Simulation summary

InAlS3 (R3c), substitutional Sn impurity at the In site (Sn_In), substitution level 1/6 by DFT (PBE) (remark: doubtful) => net magnetic moment of the simulation cell (spin only) 0.250 μ_B, maximum site-projected spin moment 0.061 μ_B
In2AlPAs2 (Cm) by PBEsol+D3(BJ) => hole effective mass (harmonic mean over directions) 0.082 m_e
Y2AlSnSi2 (P-1) by MACE-MPA-0 (machine-learned potential) => mean atomic volume 21.1 A^3/atom
Na2CdSn (P6_3/mmc), neutral antisite Cd on the Sn sublattice (Cd_Sn), 32-atom supercell, referenced to the pure elements by PET-MAD-S 1.6 (machine-learned potential) => defect formation energy 1.00 eV
Ge3C (P3m1) by GFN1-xTB (tight binding) => density of states within about 0.4 eV of the Fermi energy 0.142 states/eV per atom
HfSSe, substitutional Bi impurity at the Hf site (Bi_Hf) in a sheet, x_Bi = 14.3% by DFT (PBE) => work function 6.15 eV
wurtzite AlN (P63mc), (10-10) surface, 5.4 Å film by SCAN => electron affinity 2.91 eV; vs measured: AlN (wurtzite, P63mc): electron affinity = 1.9 eV (298 K)
TiVC2(10-10) surface (R-3m), t_film = 3.5 Å by DFT (r2SCAN) => work function 3.79 eV
TaW3C4 (Pmm2), substitutional O impurity at the C site (O_C) (next to 2 Ta and 4 W), substitution level 1/16 by r2SCAN+rVV10 (remark: doubtful: it includes the strain energy of another functional's geometry) => substitution energy E_sub -3.54 eV
germanium (I4_1/amd), ε_biaxial = +1%, strain plane (001) by DFT (PBEsol) => density of states within about 0.4 eV of the Fermi energy 0.039 states/eV per atom
tetracalcium trialuminate (I-43m) by SevenNet-l3i5 (machine-learned potential) => mean atomic volume 15.2 A^3/atom; vs measured: volume = 15.12 Å³/atom (diffraction)
Zr2Al(101) surface (I4/mcm), t_film = 12.7 Å by DFT (LDA) => density of states within about 0.2 eV of the Fermi energy 1.150 states/eV per atom
HfZr3Ga2 (Fmm2) by DFT (PBEsol) => density of states within about 0.4 eV of the Fermi energy 0.953 states/eV per atom, formation energy referenced to the I4/mcm phases of Zr2Ga and Hf2Ga 0.425 meV/atom
Hf3TaTi4Si8 (Pm) by RPBE => density of states within about 0.4 eV of the Fermi energy 0.392 states/eV per atom
MgAl4 (P-1), substitutional Zn impurity at the Mg site (Zn_Mg), substitution level 1/7 by PBE+D3(BJ) (remark: doubtful: it includes the strain energy of another functional's geometry) => substitution energy E_sub -0.09 eV
gallium selenide, 2D sheet by DFT (LDA) => electron affinity 3.97 eV
PdAl2 (Fm-3m) by r2SCAN+rVV10 => density of states within about 0.2 eV of the Fermi energy 0.367 states/eV per atom, average electron speed at the Fermi level 11.07 10⁵ m/s
rhombohedral germanium telluride(11-20) surface, t_film = 16.9 Å by DFT (PBE) => ionization energy 4.76 eV
CdHg2ZnS4 (Cm), (010) surface, 6.2 Å film by HSE06@PBE => calculated electronic band gap 2.22 eV
AlGa3P4 (P-43m), substitutional Si impurity at the Ga site (Si_Ga), substitution level 1/12 by MACE-MPA-0 (machine-learned potential) => substitution energy E_sub 0.86 eV
Sn4Ge3 (C2/m), (001) surface, 12.3 Å film by DFT (PBE) => density of states within about 0.2 eV of the Fermi energy 0.428 states/eV per atom
TaNbC2 (P-6m2), neutral Nb vacancy (V_Nb), 32-site supercell by DFT (PBEsol) => density of states within about 0.4 eV of the Fermi energy 0.345 states/eV per atom
Si3C2 (Cm) by DFT (r2SCAN) (remark: doubtful: it includes the strain energy of another functional's geometry) => heat of formation 0.46 eV per atom
Hf2AlRu3 (P-3m1) by DFT (PBE) => density of states within about 0.4 eV of the Fermi energy 0.401 states/eV per atom
yttrium niobate (P2_1) by DFT (PBEsol) (remark: doubtful: it includes the strain energy of another functional's geometry) => heat of formation -3.17 eV per atom
Si8C7Ge (Pm), substitutional N impurity at the C site (N_C) (site 1 of 7), x_N = 7.14% by DFT (PBEsol) => average distance from the impurity site to the 4 nearest atoms 1.922 angstrom
cesium triiodide (Pnma) by HSE06@PBE => calculated widest gap in the density of states around E_F 2.675 eV, calculated energy gap between occupied and unoccupied states 2.675 eV; vs measured: band gap = 1.79 eV (single crystal)
Al2AsSb(11-20) surface (R3m), t_film = 4.2 Å by LAK => ionization energy 5.59 eV
Heusler Co2ZnGe(110) surface, t_film = 6.0 Å by DFT (LDA) => surface formation energy 1.78 J/m^2
Sc3AlN4(010) surface (C2/m), t_film = 4.6 Å by r2SCAN+D3(BJ) => calculated electronic band gap 0.61 eV
D022 TaAl3 (I4/mmm), (100) surface, 9.7 Å film by DFT (PBEsol) (remark: doubtful: it includes the strain energy of another functional's geometry) => surface formation energy 2.16 J/m^2
Sc2GaN3 (P-3m1), neutral N vacancy (next to 3 Ga and 3 Sc), 24-atom cell by RPBE => calculated widest gap in the density of states around E_F 0.227 eV, calculated energy gap between occupied and unoccupied states 0.000 eV